Experiment gives unstrained CrCl2 (Pnnm) a density of 2.93 g/cm³. Within PBEsol, orthorhombic CrCl2 (Pnn2, orthorhombic) (-2.4% biaxial strain in the (001) plane) is found to have a unit-cell edge length a of 5.801 Å, a unit-cell parameter b of 6.298 Å, a lattice parameter c of 3.400 Å, a mass per unit volume of 3.286 g/cm³, a mean nearest-neighbour distance of 2.341 Å and a minimum first-shell coordination distance d_min of Cl of 2.341 Å.
In experiments on NiSi (Pnma), a = 5.186, b = 3.331, c = 5.625 Å (powder X-ray diffraction, on the paper's own axes). In experiments on unstrained NiSi (Pnma), the density is 5.92 g/cm³. orthorhombic NiSi (Pnma, orthorhombic) (+2.4% biaxial strain in the (001) plane) was studied in PBEsol, where its unit-cell edge length a equals 5.242 Å, its unit-cell parameter b equals 3.430 Å, its lattice parameter c equals 5.370 Å, its mass per unit volume equals 5.970 g/cm³, its mean nearest-neighbour distance equals 2.284 Å and its minimum first-shell coordination distance d_min of Ni equals 2.284 Å.
AgCoNiF6 (P42nm) was studied in PBE+U, where its unit-cell edge length a equals 4.832 Å and its lattice parameter c equals 9.924 Å.
Within r²SCAN, monoclinic TaVO5 (P21/m, monoclinic) is found to have a unit-cell edge length a of 3.916 Å, a unit-cell parameter b of 3.722 Å, a lattice parameter c of 12.40 Å, a mass per unit volume of 5.731 g/cm³, a mean nearest-neighbour distance of 1.796 Å and a β angle of the conventional unit cell of 90.08 degrees.
Within PBE, rhombohedral Y2ScInN4 (R3m, rhombohedral) is found to have a unit-cell edge length a of 3.387 Å, a lattice parameter c of 32.60 Å, a mass per unit volume of 6.054 g/cm³, a mean nearest-neighbour distance of 2.359 Å, a minimum first-shell coordination distance d_min of Y of 2.395 Å and a distance from yttrium to the furthest atom in its first coordination sphere of 2.438 Å.
monoclinic TiMoN2O2 (C2/m, monoclinic) (+0.5% biaxial strain in the (010) plane) was studied in PBEsol, where its unit-cell edge length a equals 12.75 Å, its unit-cell parameter b equals 3.710 Å, its lattice parameter c equals 6.626 Å, its mass per unit volume equals 4.518 g/cm³, its mean nearest-neighbour distance equals 1.846 Å and its minimum first-shell coordination distance d_min of O equals 1.808 Å.
Experimentally, AlAs (zincblende, F-43m) has a density of 3.76 g/cm³. Within PBEsol, WZ AlAs is found to have a unit-cell edge length a of 4.011 Å, a lattice parameter c of 6.591 Å, a mass per unit volume of 3.685 g/cm³, a mean nearest-neighbour distance of 2.459 Å and a shortest distance between aluminum and a neighbouring atom of 2.459 Å.
orthorhombic LiCr3O8 (Pnnm, orthorhombic) (-1% uniaxial strain along [001]) was studied in r²SCAN (remark: not the ground state), where its unit-cell edge length a equals 6.251 Å, its unit-cell parameter b equals 8.231 Å, its lattice parameter c equals 5.393 Å, its mass per unit volume equals 3.482 g/cm³, its mean nearest-neighbour distance equals 1.690 Å and its minimum first-shell coordination distance d_min of Cr equals 1.572 Å.